First-principles data

At the PBEsol level, Ge5C3 in P-43m shows a formation energy of 0.60 eV/atom.
According to PET-OMAD-S (machine-learned potential), Cd3HgTe4 in #156 has a formation energy of -0.32 eV/atom.
According to GW (G₀W₀@PBE), ferroelectric NaNO2 (+1.6% uniaxial strain parallel to [010]) has a theoretical smallest direct gap of 6.786 eV. Measurements on unstrained NaNO2 (Imm2) find an optical gap of 3.14 eV (293.15 K, optical absorption edge).
According to r²SCAN, ZnGeN2 in #166 has a hole mass (harmonic mean over directions) of 0.626 m_e.
According to LDA, cubic LaAlO3 in Pm-3m (+0.8% biaxial strain in the (001) plane) has a density of 6.696 g/cm³, a mean distance to the nearest neighbour of 2.030 Å, a shortest distance from La to its first shell of neighbours of 2.651 Å, a longest distance from La to its first shell of neighbours of 2.669 Å and a strain normal to the (001) plane of -0.566 %. As measured, unstrained LaAlO3 (rhombohedral perovskite, R-3c) has a density of 6.51 g/cm³.
According to LDA, CoNiGeSi in #47 (under an applied pressure of 12 GPa) has a density of states within about 0.2 eV of the Fermi level of 0.535 states/eV per atom and a mean Fermi velocity of 4.819 10⁵ m/s.
According to PBE+D3, LiAsSe2 in #123 has a theoretical band gap of 0.00 eV. When LiAsSe2 (Cc) is measured, the band gap is 1.11 eV (powder).
At the HSE06@PBE level, GaAlN2 in #156 shows a theoretical band gap of 3.87 eV.
At the optB88-vdW level, Sr2TiSnO6 in I4/m shows a theoretical band gap of 2.85 eV.
At the PBEsol level, AgCuSe in #129 (remark: doubtful) shows a density of states within about 0.2 eV of the Fermi level of 0.099 states/eV per atom.
According to MEAM (force field), wurtzite AlN ((0001) biaxial strain, ε = +1.2%) has a volume of 10.6 Å³/atom. Experimentally, unstrained AlN (P63mc) has a volume of 10.43 Å³/atom (diffraction).
At the SevenNet-0 (machine-learned potential) level, CaMnNiP2 in #119 (remark: doubtful: it relaxed to a cell whose proportions differ from the given one's by over 8%) shows a lowest optical phonon at the zone centre (negative if imaginary) of 162.9 cm⁻¹.
At the LDA (VWN) level, Re2S3Te in #156 shows a magnetic moment of 0.04 μB/atom.
At the PBEsol level, half-Heusler MnPtSn ((111) biaxial strain, ε = +2%) shows a lattice constant a of 6.153 Å, a density of 10.53 g/cm³, a mean distance to the nearest neighbour of 2.634 Å, a shortest distance from Mn to its first shell of neighbours of 2.624 Å, a longest distance from Mn to its first shell of neighbours of 2.678 Å and a strain normal to the (111) plane of -2.346 %. Experimentally, unstrained MnPtSn (F-43m) has a = 6.264 Å (polycrystal).
At the PBE+D3(BJ) level, Ga4TeSe3 in P3m1 (at 2 GPa) shows a hole mass (harmonic mean over directions) of 0.139 m_e.
At the PBE level, zinc blende NbN shows a formation energy of -0.75 eV/atom. Measurements on NbN (phase not stated) find a formation enthalpy of -59 kcal/mol, or -1.28 eV/atom (298 K).